Computed values

Mg2SbI [R3m] was studied in SevenNet-l3i5+D3(BJ) (machine-learned potential), where its frequency of the lowest Γ-point optical mode (negative values denote imaginary frequencies) equals 30.88 cm-1.

Within HSE06@PBE, a sheet of W2MoS5Se is found to have a calculated smallest direct gap of 2.268 eV.

Within HSE06+D3(BJ), PbCd5Se6 [P3m1] is found to have a calculated E_gap of 1.56 eV.

Within HSE06, CuAlCl2Br2 [Cm] (under uniaxial strain of +2% in the [010] direction) is found to have a calculated smallest direct gap of 3.134 eV. Measurements on unstrained CuAlCl2Br2 (alloy, P-42c) find an optical gap of 4.39 eV (diffuse reflectance onset).

Li6CS [P-6m2] (ε_biax = -1.5% in the (0001) plane) was studied in PBE, where its density of states within about 0.2 eV of the Fermi energy equals 0.109 states/eV per atom, its E_strain equals 2.362 meV atom⁻¹ and its mean in-plane stress (negative in compression) equals -1.900 GPa.

Within PET-OMat-S (machine-learned potential), loellingite iron diarsenide (remark: without LO-TO splitting) is found to have a maximum zone-center phonon frequency (no LO-TO splitting) of 310 cm-1.

Within HSE06@PBE, AlGaN2 [P4/mmm] (under uniaxial strain of +1% in the [110] direction) is found to have a calculated smallest direct gap of 3.298 eV.

Within MACE-MPA-0+D3(BJ) (machine-learned potential), CaSrSn2O6 [Amm2] is found to have a frequency of the lowest Γ-point optical mode (negative values denote imaginary frequencies) of -92.31 cm-1.

simple cubic antimony was studied in PBEsol+D3(BJ), where its Fermi velocity averaged over the Fermi surface equals 16.08 10⁵ m/s.

Ni2MgGe [Fm-3m] was studied in PBEsol, where its crystal density equals 7.175 g cm⁻³, its mean nearest-neighbour (NN) spacing equals 2.526 Å, its cell parameter a equals 5.832 Å and its Ge-site bond length averaged over the 8 nearest neighbours equals 2.526 Å.

Within PBE, BaSr2Nb3O9 [P4/mmm] is found to have a V/N of 13.6 Å³/atom.

PrLiOS [P4/nmm] was studied in PBEsol, where its formation energy per atom equals -2.44 eV atom⁻¹.